Calculated properties

We ran PBEsol on rhombohedral ordered RuGe0.25Si0.75 (R3) (ε_biax = +2% in the (0001) plane) and found that its a-axis length is 6.790 Å, its unit-cell parameter c is 8.152 Å, its density ρ is 8.589 g/cm³, its mean distance to the closest neighbouring atom is 2.404 Å, its smallest first-neighbour distance of silicon is 2.405 Å and its longest center-to-vertex distance in the Si coordination polyhedron is 2.998 Å. We ran PBE on cubic ordered Ga0.25Al0.75N (P-43m) (ε_biax = -1% in the (001) plane) and found that its atomic volume is 11 Å3/atom. We ran CHGNet 0.3.0 (machine-learned potential) on η-Fe5Si3 (ε_biax = -1% in the (0001) plane) and found that its atomic volume is 11 Å3/atom. Experiment gives unstrained Fe5Si3 (P63/mcm) a volume of 11.58 Å³/atom (diffraction). When orthorhombic Ti2CaBaO6 (Pmm2) is calculated with PBEsol, the formation energy from the elements is -3.2 eV per atom.